PBEsol gives CoIrNiAl in No. 47 (remark: without LO-TO splitting) a top optical phonon of 343 cm⁻¹.
PBEsol gives AlCu in No. 123 (remark: without LO-TO splitting) a top optical phonon of 263 cm⁻¹.
PBE gives SnSi5C6 in No. 156 (remark: without LO-TO splitting) a top optical phonon of 915 cm⁻¹.
SevenNet-0 (machine-learned potential) gives Cu4SnSiO8 in No. 12 (remark: without LO-TO splitting) a top optical phonon of 588 cm⁻¹.
MACE-MPA-0 (machine-learned potential) predicts that Sc2Ga2AlN5 in No. 166 (remark: without LO-TO splitting) has a top optical phonon of 661 cm⁻¹.
GFN1-xTB (tight binding) gives fluorite-type nickel disilicide (under +1.5% shear between [001] and [110]) (remark: without LO-TO splitting) a top optical phonon of 193 cm⁻¹.
PET-OMat-S (machine-learned potential) predicts that C11b molybdenum digermanide (ε_biax = +1% in the (001) plane, all other strains zero) (remark: without LO-TO splitting) has a top optical phonon of 240 cm⁻¹.
PBEsol gives LiPtCd2 in No. 225 (at the lattice parameters of LiPtIn2) (remark: without LO-TO splitting) a top optical phonon of 309 cm⁻¹.
PBE predicts that MgZnO2 in No. 65 (biaxial ε∥ = -1.6%, (001) plane) (remark: without LO-TO splitting) has a top optical phonon of 582 cm⁻¹.
PBE predicts that CaPbTi2O6 in No. 99 (under 2.5 GPa pressure) (remark: without LO-TO splitting) has a top optical phonon of 827 cm⁻¹.
PET-OMat-S (machine-learned potential) predicts that MnCoPt6 in P4/mmm (remark: without LO-TO splitting) has a top optical phonon of 197 cm⁻¹.
PET-OMat-S (machine-learned potential) gives Ga2PSb in No. 166 (remark: without LO-TO splitting) a top optical phonon of 174 cm⁻¹.
MACE-MPA-0 (machine-learned potential) gives CdMg3SeTe3 in No. 25 (remark: without LO-TO splitting) a top optical phonon of 253 cm⁻¹.
PBEsol predicts that SiAl7 in No. 123 (remark: without LO-TO splitting) has a top optical phonon of 337 cm⁻¹.
PET-MAD-S 1.6 (machine-learned potential) gives Rb2PbCdBr6 in P4/mmm (remark: without LO-TO splitting) a top optical phonon of 172 cm⁻¹.
LDA predicts that LiScBi2O7 in No. 5 (remark: without LO-TO splitting) has a top optical phonon of 617 cm⁻¹.
Measurements on unstrained CsO2 (I4/mmm) find a highest zone-centre phonon of 1137 cm⁻¹ (300 K, Raman). PBEsol predicts that tetragonal cesium superoxide in No. 139 (biaxial ε∥ = -1%, (001) plane) (remark: without LO-TO splitting) has a top optical phonon of 1190 cm⁻¹.
Measurements on unstrained GaN (F-43m) find a highest zone-centre phonon of 552 cm⁻¹. PET-OMAD-S (machine-learned potential) gives zinc-blende gallium nitride in No. 216 (uniaxial strain ε = +1.6% along [001]) (remark: without LO-TO splitting) a top optical phonon of 530 cm⁻¹.
PBE gives InAlSb2 in No. 115 (remark: without LO-TO splitting) a top optical phonon of 298 cm⁻¹.
SevenNet-l3i5+D3(BJ) (machine-learned potential) predicts that Cd3BeSe2Te2 in No. 156 (remark: without LO-TO splitting) has a top optical phonon of 389 cm⁻¹.
r2SCAN gives W2PtNi in No. 47 (biaxial ε∥ = +1.5%, (001) plane) (remark: without LO-TO splitting) a top optical phonon of 230 cm⁻¹.
PBEsol predicts that barium tritelluride in No. 113 (uniaxial strain ε = +2.4% along [100]) (remark: without LO-TO splitting) has a top optical phonon of 146 cm⁻¹.
PBEsol predicts that an atomically thin sheet of BiSbTe3 (ε_biax = +3% in plane) (remark: without LO-TO splitting) has a top optical phonon of 157 cm⁻¹.
MEAM (force field) gives ω-titanium (biaxial ε∥ = +1%, (10-10) plane) (remark: without LO-TO splitting) a top optical phonon of 203 cm⁻¹.